Simulation summary

| formula | space group | case | measured | theory | remark | result |
|---|---|---|---|---|---|---|
| TaNbS2Te2 | P-6m2 | +1.5% biaxial strain in the (0001) plane | - | LDA | - | density of states within about 0.2 eV of the Fermi energy 0.837 states/eV per atom |
| ZrSnS₂Se₂ | - | nanosheet | - | PBEsol | - | density of states within about 0.2 eV of the Fermi energy 0.141 states/eV per atom |
| bct Sn | I4/mmm | +1.2% biaxial strain parallel to (110) | - | LAK | - | density of states within about 0.2 eV of the Fermi energy 0.528 states/eV per atom; mean Fermi speed 15.28 10⁵ m/s; average of the two in-plane principal stresses (tension taken as positive) 0.344 GPa |
| Ba2HfZrP4 | P4mm | -1% biaxial strain in the (001) plane | - | PBEsol | - | density of states within about 0.2 eV of the Fermi energy 0.058 states/eV per atom; strain energy 2.683 meV atom⁻¹; average of the two in-plane principal stresses (tension taken as positive) -1.536 GPa |
| PtPd₃Ge₂Si₂ | Pm | applied [100]–[010] shear of +1.12% | - | PBEsol | - | density of states within about 0.2 eV of the Fermi energy 0.254 states/eV per atom; strain energy 0.493 meV atom⁻¹; shear stress τ 0.923 GPa |
| KNbNCl | P6̄m2 | - | - | PBEsol | doubtful: the k-mesh, or the interpolation on it, may be too coarse | density of states within about 0.2 eV of the Fermi energy 0.546 states/eV per atom |
| ordered Ni₂Si₀.₅Ge₀.₅ | P6̄m2 | - | - | r²SCAN | - | density of states within about 0.2 eV of the Fermi energy 0.549 states/eV per atom |
| intermetallic Pd₂CoNi | Fm3̄m | pressure: 6 GPa | - | RPBE | - | density of states within about 0.2 eV of the Fermi energy 1.165 states/eV per atom; mean Fermi speed 2.552 10⁵ m/s; spin polarization around the Fermi energy -75.15 %; largest on-site spin moment 2.136 Bohr magnetons |
| In4P3N | P-43m | - | - | rVV10 | doubtful | density of states within about 0.2 eV of the Fermi energy 0.041 states/eV per atom |
| TiAl3 | P4/mmm | - | - | PBEsol | - | density of states within about 0.2 eV of the Fermi energy 0.766 states/eV per atom; mean Fermi speed 4.048 10⁵ m/s |
| intermetallic NbVGa₆ | C2/m | applied [100]–[010] shear of +2.25% | - | LDA | - | density of states within about 0.2 eV of the Fermi energy 0.221 states/eV per atom; strain energy 2.183 meV atom⁻¹; shear stress τ 2.143 GPa |
| alpha-Ta₂C | P3̄m1 | +2% biaxial strain parallel to (0001) | - | PW91 | - | density of states within about 0.2 eV of the Fermi energy 0.257 states/eV per atom; mean Fermi speed 3.970 10⁵ m/s; strain energy 18.18 meV atom⁻¹; average of the two in-plane principal stresses (tension taken as positive) 10.01 GPa |
| tantalum molybdenum sulfide (TaMoS₄) | P6̄m2 | - | - | PBE+D3(BJ) | - | density of states within about 0.2 eV of the Fermi energy 0.388 states/eV per atom; Voigt–Reuss–Hill shear modulus 36.39 GPa; isotropic Young's modulus in the Voigt–Reuss–Hill (VRH) scheme 90.89 GPa; elastic stiffness c11 211.9 GPa; elastic stiffness c12 62.08 GPa; elastic stiffness c13 8.52 GPa |
| rock-salt ErSb | - | - | ordered moment 7 μB (for Er) | PBEsol | - | density of states within about 0.2 eV of the Fermi energy 3.950 states/eV per atom; mean Fermi speed 0.763 10⁵ m/s; spin polarization around the Fermi energy -89.05 %; largest on-site spin moment 2.567 Bohr magnetons |
| TiWSi4 | Amm2 | -1.2% biaxial strain in the (001) plane | - | PBEsol | - | density of states within about 0.2 eV of the Fermi energy 0.559 states/eV per atom; strain energy 4.146 meV atom⁻¹; average of the two in-plane principal stresses (tension taken as positive) -3.530 GPa |
| Sn₂CGe | P4̄m2 | - | - | PBEsol | - | density of states within about 0.2 eV of the Fermi energy 0.183 states/eV per atom; mean Fermi speed 3.889 10⁵ m/s; Voigt–Reuss–Hill shear modulus 37.89 GPa; isotropic Young's modulus in the Voigt–Reuss–Hill (VRH) scheme 97.85 GPa; elastic stiffness c11 123.5 GPa; elastic stiffness c12 52.41 GPa |
| bismuth ruthenium iron oxide (BiRuFe₂O₆) | R3 | pressure: 5 GPa | - | RPBE | not the ground state | density of states within about 0.2 eV of the Fermi energy 0.566 states/eV per atom; spin polarization around the Fermi energy -72.60 %; largest on-site spin moment 3.497 Bohr magnetons |
| PbCdSnTe4 | R3m | -4.5% uniaxial strain along [0001] | - | PBE | - | density of states within about 0.2 eV of the Fermi energy 0.543 states/eV per atom |
| intermetallic Nb₂W₂Mo | I4/mmm | biaxially strained by +4.5% in the (001) plane, cell otherwise fixed | - | LDA (VWN) | - | density of states within about 0.2 eV of the Fermi energy 0.599 states/eV per atom |
| intermetallic MnPtNi₆ | Pmm2 | constrained to the MnCoNi₆ lattice | - | LDA | - | density of states within about 0.2 eV of the Fermi energy 1.526 states/eV per atom; spin polarization around the Fermi energy -25.99 %; largest on-site spin moment 2.923 Bohr magnetons |
| δ′-NbN | - | - | - | PBEsol | - | density of states within about 0.2 eV of the Fermi energy 0.208 states/eV per atom; mean Fermi speed 4.517 10⁵ m/s |
| intermetallic AuAg₃ | Cmmm | applied [010]–[100] shear of +2.4% | - | PBEsol | - | density of states within about 0.2 eV of the Fermi energy 0.276 states/eV per atom |
| intermetallic CuAl₃ | P4/mmm | - | - | PBEsol | - | density of states within about 0.2 eV of the Fermi energy 0.294 states/eV per atom; mean Fermi speed 10.37 10⁵ m/s; Voigt–Reuss–Hill shear modulus 53.07 GPa; isotropic Young's modulus in the Voigt–Reuss–Hill (VRH) scheme 135.1 GPa; ΔE relative to C2/m -48.11 meV atom⁻¹; isotropic Poisson ratio (VRH) 0.273 |
| ordered Nb₀.₅Ta₀.₅VSi₂ | Pmmm | pressure: 16 GPa | - | r²SCAN | - | density of states within about 0.2 eV of the Fermi energy 0.517 states/eV per atom |
| ordered Ta₀.₅Nb₀.₅Co₃ | P4/mmm | - | - | PBE | - | density of states within about 0.2 eV of the Fermi energy 0.875 states/eV per atom |
| fluorite-type Al₂Cu | Fm3̄m | - | - | WC | - | density of states within about 0.2 eV of the Fermi energy 0.282 states/eV per atom; mean Fermi speed 11.43 10⁵ m/s |
| VWSSe₃ | P3m1 | - | - | LDA | - | density of states within about 0.2 eV of the Fermi energy 0.440 states/eV per atom; spin polarization around the Fermi energy -29.01 %; largest on-site spin moment 0.580 Bohr magnetons |
| ordered HgSe₀.₅Te₀.₅ | R3̄m | pressure: 1 GPa | - | revPBE | - | density of states within about 0.2 eV of the Fermi energy 0.586 states/eV per atom; mean Fermi speed 6.168 10⁵ m/s |
| cobalt nickel germanide (CoNiGe₂) | Pmc2₁ | - | - | r²SCAN | - | density of states within about 0.2 eV of the Fermi energy 0.275 states/eV per atom |
| ReNiAs | F-43m | on the lattice of ReNiSb | - | PBEsol | - | density of states within about 0.2 eV of the Fermi energy 1.709 states/eV per atom; mean Fermi speed 1.891 10⁵ m/s; spin polarization around the Fermi energy -19.19 %; largest on-site spin moment 1.297 Bohr magnetons |
| C1b MnPtSn | - | -2% biaxial strain parallel to (111) | unstrained MnPtSn (cubic half-Heusler, F-43m): ordered moment 3.52 μB (for Mn, 2 K, powder neutron diffraction) | PBEsol | - | density of states within about 0.2 eV of the Fermi energy 0.596 states/eV per atom; mean Fermi speed 5.046 10⁵ m/s; spin polarization around the Fermi energy -16.65 %; largest on-site spin moment 3.555 Bohr magnetons; strain energy 6.676 meV atom⁻¹; average of the two in-plane principal stresses (tension taken as positive) -2.869 GPa |
| chromium molybdenum carbide (CrMoC₂) | P4/mmm | - | - | PBEsol | - | density of states within about 0.2 eV of the Fermi energy 0.627 states/eV per atom; mean Fermi speed 3.338 10⁵ m/s; spin polarization around the Fermi energy 27.69 %; Voigt–Reuss–Hill shear modulus 166.5 GPa; isotropic Young's modulus in the Voigt–Reuss–Hill (VRH) scheme 423.8 GPa; elastic stiffness c11 525.1 GPa |